| Crystal | Symmetry | Case | Functional | Volume [Å³ per atom] | experiment |
|---|---|---|---|---|---|
| Pd3Co4Fe | I4/mmm, No. 139 | - | SOGGA | 12.1 | - |
| In2Mg4Rh3Pt3 | P4/mmm, No. 123 | 1 + 1 superlattice | PET-OMat-S (machine-learned potential) | 16.2 | - |
| MoWN4 | P-6m2 | 1 + 1 superlattice | SCAN | 9.5 | - |
| VRuCoPt | Pmmm | - | MACE-MPA-0 (machine-learned potential) | 13.3 | - |
| D022 Ni3V | - | - | DFT-r2SCAN | 10.9 | volume 11.14 Å³/atom (diffraction) |
| ZnHg5SeSTe4 | P3m1, No. 156 | 2 + 2 superlattice | vdW-DF3-opt2 | 32.0 | - |
| Nb2ZrHf | Cmm2, No. 35 | - | vdW-DF2 | 21.5 | - |
| Al2CuCo2Ti | Amm2, No. 38 | - | DFT-r2SCAN | 12.3 | - |
| Pt2Co2Ru2NbTa | Pmmm, No. 47 | 1 + 1 superlattice | MACE-MPA-0 (machine-learned potential) | 14.4 | - |
| Bi2InSr | P4/mmm, No. 123 | - | DFT-PBEsol | 30.0 | - |
| WC2 | R-3m | - | DFT-HSE06 | 8.4 | - |
| Ni3PdGe2 | P4mm, No. 99 | - | DFT-r2SCAN | 12.9 | - |